Simulation summary

Task: estimate the DFT-HSE06 result for a (001) slab of Cu$_2$AuPd$_2$ (about 9 Å thick ({110} on the underlying tetragonal axes)).
Answer: calculated band gap 0.00 eV

Task: estimate the DFT-r2SCAN result for a gallium-on-aluminum substitution (Ga$_{\mathrm{Al}}$) (next to 4 Rh and 4 Ru) in Al$_6$CoRh$_3$Ru$_2$ [No. 69] (1 in 12) (remark: doubtful).
Answer: N(E) within ~0.4 eV of E$_F$ 0.257 states/eV per atom

Q: What does HSEsol give for a (110) slab of Ni$_2$Sc$_3$Mg$_2$ (about 11 Å thick (on the ordered crystal's own axes))?
A: The calculated band gap is 0.00 eV.

Task: estimate the SevenNet-l3i5 (machine-learned potential) result for a copper-on-niobium substitution (Cu$_{\mathrm{Nb}}$) in Ir$_3$Nb [No. 221] (1 in 8).
Answer: substitution energy E$_{sub}$ 2.20 eV

Task: estimate the r²SCAN+rVV10 result for a cobalt-on-selenium substitution (Co$_{\mathrm{Se}}$) (site 1 of 3) in hafnium triselenide [No. 11] (1 in 24) (remark: doubtful).
Answer: substitution energy E$_{sub}$ 1.01 eV

Q: What does DFT-r2SCAN give for ZnZrSc$_4$(110) [No. 123] (6.8 Å film)?
A: The surface formation energy is 1.33 J/m2.

Task: estimate the DFT-r2SCAN result for Au$_2$Pd(10$\bar{1}$1) [No. 166] (8.6 Å film).
Answer: mean nearest-neighbor separation 2.757 angstrom, film thickness measured between the outermost atomic centers 7.845 angstrom and shortest interatomic distance 2.696 angstrom

Q: What does DFT (LDA) give for a cadmium-on-boron substitution (Cd$_{\mathrm{B}}$) in chalcopyrite CuBS$_2$ (1 in 10)?
A: The calculated widest DOS gap near the Fermi level E$_F$ is 1.889 eV and the calculated energy gap between occupied and unoccupied states is 0.000 eV.
Experiment gives CuBS2 (I-42d) an optical gap of 3.61 eV (at an unstated temperature, by diffuse reflectance, on a powder).

Q: What does r²SCAN+SOC give for Ba3Rh3Cu2IrSn6 [F222] (remark: doubtful: it includes the strain energy of another functional's geometry)?
A: The enthalpy of mixing ΔH$_{mix}$ from the I$\bar{4}$m2 end members BaRhIrSn$_2$ and BaRhCuSn$_2$ is -2.765 meV per atom.

Q: What does WC give for Au substituting for Rh in Ru2RhAl3 [P4/mmm] (1 in 4)?
A: The N(E) within ~0.4 eV of E$_F$ is 0.517 states/eV per atom.

Task: estimate the DFT-PBEsol result for Zr$_2$YN$_3$ [No. 164].
Answer: frequency of the lowest Γ-point optical mode (negative values denote imaginary frequencies) 144.2 1/cm

Q: What does DFT-PBEsol give for Hf$_4$SbAs$_2$P [No. 187]?
A: The N(E) within ~0.4 eV of E$_F$ is 0.281 states/eV per atom.

Task: estimate the DFT-r2SCAN result for a manganese-on-tungsten substitution (Mn$_{\mathrm{W}}$) in Al$_3$Co$_3$WTi [No. 115] (1 in 4).
Answer: N(E) within ~0.4 eV of E$_F$ 0.595 states/eV per atom, near-E$_F$ spin polarization -22.45 %, net μ$_{spin}$ per cell 25.66 μB and maximum atom-resolved spin moment 3.513 μB

Task: estimate the DFT-r2SCAN result for InZrSb$_2$ [No. 38].
Answer: unit cell dimension a 4.324 angstrom, unit-cell parameter b 4.033 angstrom, c 11.52 angstrom, volumetric mass density 7.432 g cm⁻³, mean nearest-neighbor separation 2.919 angstrom and shortest interatomic distance 2.826 angstrom

Q: What does DFT-r2SCAN give for an aluminum-on-vanadium substitution (Al$_{\mathrm{V}}$) in V$_2$MgP$_2$O$_{10}$ [No. 12] (1 in 6)?
A: The net μ$_{spin}$ per cell is 4 μB and the maximum atom-resolved spin moment is 0.788 μB.

Task: estimate the MACE-MPA-0+D3(BJ) (machine-learned potential) result for stannite-type silver zinc tin sulfide.
Answer: volume 22.6 Å³ per atom